Computed values

1. zircon thorium germanate: HSE06 hybrid DFT volume 14 Å³ per atom [measured: volume = 14.24 Å³/atom (diffraction)]
2. ScHfTi₂N₄ (space group R3m): r2SCAN meta-GGA volume 10 Å³ per atom
3. CsGaSe2 (space group C2/c): r2SCAN meta-GGA volume 35 Å³ per atom
4. PbTcO₃ (space group C2/c): r2SCAN meta-GGA volume 13 Å³ per atom
5. Mg₂Cd₁₅Al₂Si₆O₃₂ (space group P1̄): r2SCAN meta-GGA volume 13 Å³ per atom
6. Fe₂Al₃Si (space group Fd3̄m): r2SCAN meta-GGA volume 13 Å³ per atom
7. ScZrN₂ (space group P4/nmm): r2SCAN meta-GGA volume 12 Å³ per atom
8. La2AlGeO6 (space group C2/m): r2SCAN meta-GGA volume 12 Å³ per atom
9. vanadium(V) oxide (space group P4mm): HSE06 hybrid DFT volume 14 Å³ per atom [measured: V2O5 (Pmmn): volume = 12.91 Å³/atom (diffraction)]
10. CsAlGeO₄ (space group Pmma): r2SCAN meta-GGA volume 17 Å³ per atom
11. GaAlP₂ (space group I4̄2d): r2SCAN meta-GGA volume 20 Å³ per atom
12. CoSc₅Se₅ (space group C2/m): DFT (PBEsol) volume 21 Å³ per atom
13. ZnH₄As₂O₈ (space group I4̄2d): r2SCAN meta-GGA volume 13 Å³ per atom
14. LaWB₄ (space group Pbam): r2SCAN+rVV10 volume 12 Å³ per atom
15. Zr4Ru7As6 (space group Im-3m): revTPSS volume 16 Å³ per atom
16. Ni₁₁Ru₁₁Al₂₀Te₂ (space group P4̄m2): r2SCAN meta-GGA volume 13 Å³ per atom
17. Cu₃HfS₄ (space group Amm2): r2SCAN meta-GGA volume 18 Å³ per atom
18. HfFeP₆ (space group C2/m): r2SCAN meta-GGA volume 17 Å³ per atom
19. TiWTe₄ (space group P2₁/m): r2SCAN+rVV10 volume 27 Å³ per atom
20. NiIn3V4O16 (space group P-1): r2SCAN+U volume 13 Å³ per atom
21. ZnSbO₃F (space group Cm): r2SCAN+rVV10 volume 11 Å³ per atom
22. Fe₃O₃(AsO₄) (space group R3m): r2SCAN meta-GGA volume 12 Å³ per atom
23. Sr₃Bi₂Cu₂O₈ (space group Ccc2): DFT (PBEsol) volume 15 Å³ per atom
24. Mg8Ni15RuIn8 (space group F-43m): r2SCAN meta-GGA volume 14 Å³ per atom